Calculated properties

Cs2AgBiCl6 double perovskite was studied in optB88-vdW, where its formation energy equals -1.59 eV/atom.

ilmenite NiTiO3 in R-3, rhombohedral was studied in r²SCAN, where its formation energy equals -2.48 eV/atom. Measurements on it find a formation enthalpy of -287.35 kcal/mol (298 K).

marcasite-type FeSe2 in Pnnm, orthorhombic was studied in PBE0, where its formation energy equals -0.26 eV/atom. Experimentally, it has a formation enthalpy of -108.7 kJ/mol, or -0.3755 eV/atom (powder, 298.15 K, assessed thermochemical data).

Tl4CdI6 in P4/mnc, tetragonal was studied in GGA-PBE, where its formation energy equals -0.65 eV/atom.